Simulation summary

At the PET-OMAD-S (machine-learned potential) level, Zr2TiPdSi4 in Pm (+2.4% biaxial strain in the (010) plane) shows a mean atomic volume of 16.5 Å^3/atom.
According to r²SCAN+rVV10, CuHgI4 in P-4m2 has a mean atomic volume of 35.9 Å^3/atom.
At the GGA-PBE level, tetragonal YTi2Ga2Sb in P4mm (at 2 GPa) shows a mean atomic volume of 20.4 Å^3/atom.
At the PET-OMAD-S (machine-learned potential) level, trigonal CaPb2Bi2 in P-3m1 shows a mean atomic volume of 34.6 Å^3/atom.
According to GGA-PBE, monoclinic MnFeCo2 in P2/m has a mean atomic volume of 11.5 Å^3/atom.
At the GGA-PBE level, tetragonal Ge2SiN4 in I-42d (+2% (001) biaxial strain) shows a mean atomic volume of 11.3 Å^3/atom.
According to PBE+D3(BJ), orthorhombic GeSi2O6 in C222 (at 6 GPa) has a mean atomic volume of 13.9 Å^3/atom.
According to GGA-PBEsol, rhombohedral Co2PdNi2 in R-3m (at 20 GPa) has a mean atomic volume of 10.6 Å^3/atom.
At the DFT-LDA level, trigonal GeBiSb3S7 in P3m1 (at 1 GPa) shows a mean atomic volume of 22.0 Å^3/atom.
At the PET-OMat-S (machine-learned potential) level, SrZrPd4Ga4 in P4mm shows a mean atomic volume of 19.0 Å^3/atom.
As measured, unstrained C (Fd-3m) has a volume of 5.67 Å³/atom (313 K, diffraction). According to non-SCC DFTB (tight binding), cubic C in Fd-3m (-1% (111) biaxial strain) has a mean atomic volume of 5.6 Å^3/atom.
According to r²SCAN, tetragonal Ca3Hf3Cd2C2 in P-4m2 (+3% (001) biaxial strain) has a mean atomic volume of 22.0 Å^3/atom.
According to DFT-LDA, rhombohedral Ge9Si in R3m has a mean atomic volume of 21.9 Å^3/atom.
According to DFT-LDA, monoclinic Ga3Al3Sb3Bi2As in Cm (at 6 GPa) has a mean atomic volume of 25.4 Å^3/atom.
According to GGA-PBEsol, orthorhombic CoCu3 in Cmmm (+3% strain applied along the [100] axis) has a mean atomic volume of 11.3 Å^3/atom.
According to rev-vdW-DF2, trigonal Ga2PBr in P3m1 has a mean atomic volume of 28.1 Å^3/atom.